1. fluorite-type SiO2 (space group Fm-3m): LDA calculated band-gap energy 1.8 eV [measured: SiO2 (amorphous, fused silica): band gap 9.0 eV (298 K)]
2. AuBiCl4 (space group Cmmm), 6 GPa: GW (G₀W₀@PBE) calculated band-gap energy 1.8 eV
3. HfTa2CN2 (space group P3m1): PBEsol calculated band-gap energy 0.0 eV
4. ScGe2SbS5, nanosheet, both in-plane lattice constants changed by +1.5%: HSE06 calculated band-gap energy 1.2 eV
5. ordered Ta0.5Nb0.5N (space group P3m1), 20 GPa: PBEsol calculated band-gap energy 0.0 eV
6. LaScO3 (space group I4/mcm): HSE06 calculated band-gap energy 4.7 eV [measured: LaScO3 (Pnma): band gap 6.0 eV (onset of optical conductivity)]
7. VS2 (space group P-3m1), +3.6% biaxial strain in the (0001) plane, other dimensions held: LDA calculated band-gap energy 0.0 eV
8. As2O5 (space group Fdd2), in the P2O5 lattice: PBE calculated band-gap energy 2.1 eV